Simulation summary

[RPBE+D3] Ag₃Bi₂SbS₆ (space group P3̄m1), under 6 GPa: cell volume per atom = 20.4 Å3/atom
[RPBE] CrTaO₄ (space group Cmmm): cell volume per atom = 11.2 Å3/atom
[PBE] MgCu₂VO₄ (space group P6̄m2): cell volume per atom = 11.7 Å3/atom
[PET-OMAD-S (machine-learned potential)] ordered W₀.₅Mo₀.₅N (space group P3m1): cell volume per atom = 11.5 Å3/atom
[PBEsol] Si₇Ge₃Sn₄ (space group R3m): cell volume per atom = 24.3 Å3/atom
[PET-OMAD-S (machine-learned potential)] HfTaTi₂Si₄ (space group Pm): cell volume per atom = 15.1 Å3/atom
[PET-OMAD-S (machine-learned potential)] ThCr2Si2-type BaPd₂As₂: cell volume per atom = 20.6 Å3/atom
[r2SCAN] Nb₃VO₈ (space group Cmmm): cell volume per atom = 11.5 Å3/atom
[SevenNet-0 (machine-learned potential)] ZnS (space group P3m1): cell volume per atom = 20.2 Å3/atom [lab value: ZnS (4-layer polytype, P63mc): volume = 19.81 Å³/atom (diffraction)]
[r2SCAN] ZrSiO₄ (space group Ima2), under 3 GPa: cell volume per atom = 18.7 Å3/atom [lab value: ZrSiO4 (I41/amd) at ambient pressure: volume = 10.99 Å³/atom (diffraction)]
[PBE] Ni₃Sn (space group Fm3̄m): cell volume per atom = 13.1 Å3/atom [lab value: volume = 13.37 Å³/atom (diffraction)]
[MACE-MPA-0 (machine-learned potential)] CaCdZnS₃ (space group P3m1): cell volume per atom = 25.9 Å3/atom
[AM05] CaC₂-I: cell volume per atom = 15.7 Å3/atom [lab value: CaC2 (P-1): volume = 16.32 Å³/atom (diffraction)]
[AM05] YIn₂AlO₆ (space group R3), ε_[0001] = +1.6%, uniaxial: cell volume per atom = 12.1 Å3/atom
[r2SCAN] Sn₂SiGe₃ (space group P3m1), -1.5% biaxial strain parallel to (0001): cell volume per atom = 25.6 Å3/atom
[RPBE] HfNiSi (space group F4̄3m), ε_[001] = +2.25%, uniaxial: cell volume per atom = 16.7 Å3/atom
[PBEsol] Au₂InGaO₄ (space group C2/m): cell volume per atom = 13.2 Å3/atom
[MACE-MPA-0 (machine-learned potential)] AlNi (space group R3̄m): cell volume per atom = 12.5 Å3/atom [lab value: AlNi (Pm-3m): volume = 11.96 Å³/atom (diffraction)]
[revTPSS] Mg₂SnTiO₆ (space group P4/mmm): cell volume per atom = 12.1 Å3/atom
[r2SCAN] Ge₂Bi₂STe₄ (space group Cm): cell volume per atom = 33.0 Å3/atom
[PET-OMat-S (machine-learned potential)] ordered Ge₀.₆₂₅Si₀.₃₇₅ (space group R3m), -1.5% biaxial strain parallel to (0001): cell volume per atom = 21.9 Å3/atom
[PBE] Ba2SrSn3O9 (space group P4/mmm): cell volume per atom = 14.4 Å3/atom
[SevenNet-0 (machine-learned potential)] Sr₂TiZrO₆ (space group P4/mmm): cell volume per atom = 13.6 Å3/atom
[AM05] InGa₃PAs₃ (space group Pm): cell volume per atom = 24.0 Å3/atom